| formula | symmetry | case | functional | remark | result | measured |
|---|---|---|---|---|---|---|
| orthorhombic PbAu2PSb | Amm2 | +2.4% [010] uniaxial strain | PBE | - | density of states within about 0.2 eV of the Fermi level 0.349 states/eV per atom | - |
| trigonal MoHf2N3 | P-3m1 | - | r2SCAN | - | density of states within about 0.2 eV of the Fermi level 0.420 states/eV per atom | - |
| rhombohedral Zr2CN | R-3m | -2.25% [11-20] uniaxial strain | LDA | - | density of states within about 0.2 eV of the Fermi level 0.253 states/eV per atom; mean Fermi velocity 8.223 10⁵ m/s | - |
| W2ZrTiN4 | Pmm2 | - | r2SCAN | - | density of states within about 0.2 eV of the Fermi level 0.456 states/eV per atom | - |
| Hf2S2SeTe | P3m1 | - | LDA | - | density of states within about 0.2 eV of the Fermi level 0.415 states/eV per atom | - |
| trigonal TaMoW2N4 | P3m1 | - | PBE | - | density of states within about 0.2 eV of the Fermi level 0.325 states/eV per atom | - |
| hexagonal hafnium nitride (HfN) | P63/mmc | - | LDA (VWN) | - | density of states within about 0.2 eV of the Fermi level 0.262 states/eV per atom | - |
| Mg2Ni2Sn | P4/mbm | - | PBE | - | density of states within about 0.2 eV of the Fermi level 0.605 states/eV per atom | - |
| trigonal RePbS2Se2 | P3m1 | P = 1.5 GPa | rev-vdW-DF2 | - | density of states within about 0.2 eV of the Fermi level 0.848 states/eV per atom | - |
| trigonal Sn2AuLi | P-3m1 | -0.5% [0001] uniaxial strain | TPSS | - | density of states within about 0.2 eV of the Fermi level 0.354 states/eV per atom; mean Fermi velocity 9.786 10⁵ m/s; energy relative to the unstrained cell 0.053 meV/atom; uniaxial stress, positive in tension -0.260 GPa | - |
| tetragonal TiLaO2Se | P4/mmm | at the lattice parameters of LaTiO2S | PBEsol | - | density of states within about 0.2 eV of the Fermi level 0.352 states/eV per atom | - |
| fluorite-type cobalt disilicide | - | +0.5% [111] uniaxial strain | PBEsol | - | density of states within about 0.2 eV of the Fermi level 0.338 states/eV per atom; mean Fermi velocity 7.595 10⁵ m/s; energy relative to the unstrained cell 0.258 meV/atom; uniaxial stress, positive in tension 1.296 GPa | - |
| rock-salt YS | Fm-3m | - | AM05 | - | density of states within about 0.2 eV of the Fermi level 0.443 states/eV per atom; mean Fermi velocity 8.923 10⁵ m/s; Drude plasma energy (mean over directions) 6.943 eV; resistivity times mean free path, ρλ (mean over directions) 9.797 10⁻¹⁶ Ω m² | - |
| hexagonal AuScGe | P63mc | biaxial ε∥ = +3%, (11-20) plane | PBEsol | doubtful: the average over energy may be far from the value at the Fermi level itself, and can even change the other way | density of states within about 0.2 eV of the Fermi level 0.333 states/eV per atom | - |
| orthorhombic AlW3 | Immm | - | PBEsol | - | density of states within about 0.2 eV of the Fermi level 0.674 states/eV per atom; mean Fermi velocity 3.979 10⁵ m/s | - |
| rhombohedral RhRu | R-3m | - | r2SCAN | - | density of states within about 0.2 eV of the Fermi level 0.969 states/eV per atom; mean Fermi velocity 6.427 10⁵ m/s | - |
| monoclinic MoVNbSc | Pm | +1.5% [100] uniaxial strain | PW91 | - | density of states within about 0.2 eV of the Fermi level 1.301 states/eV per atom; mean Fermi velocity 2.813 10⁵ m/s | - |
| MnO2 | P42/mnm | on the lattice of ReO2 | PBEsol | - | density of states within about 0.2 eV of the Fermi level 0.577 states/eV per atom; spin polarisation near the Fermi level 85.70 %; largest spin moment on one atom 2.704 μB | unstrained MnO2 (rutile, P42/mnm): ordered moment 2.34 μB (for Mn, neutron scattering) |
| orthorhombic VTiGe2Si2 | F222 | [001]–[100] shear strain: +3.38% | PBEsol | - | density of states within about 0.2 eV of the Fermi level 0.355 states/eV per atom; energy relative to the unstrained cell 5.838 meV/atom; shear stress 3.899 GPa | - |
| monoclinic Mo5W | P2/m | -1% [100] uniaxial strain | PBEsol | - | density of states within about 0.2 eV of the Fermi level 0.590 states/eV per atom; uniaxial stress, positive in tension -3.013 GPa | - |
| hexagonal VSc2 | P-6m2 | - | r2SCAN | - | density of states within about 0.2 eV of the Fermi level 0.774 states/eV per atom; mean Fermi velocity 3.349 10⁵ m/s; spin polarisation near the Fermi level -47.73 %; largest spin moment on one atom 1.755 μB | - |
| NaRbAu2 | Fm-3m | - | PBE | - | density of states within about 0.2 eV of the Fermi level 0.080 states/eV per atom; elastic constant C11 25.09 GPa; elastic constant C12 11.54 GPa; elastic constant C44 -11.66 GPa | - |
| trigonal Si2GeSn | P3m1 | - | PBEsol | - | density of states within about 0.2 eV of the Fermi level 0.098 states/eV per atom | - |
| tetragonal Ni5PtFe2Mn2 | P4mm | - | PBE | - | density of states within about 0.2 eV of the Fermi level 1.015 states/eV per atom; spin polarisation near the Fermi level -41.86 %; largest spin moment on one atom 3.344 μB | - |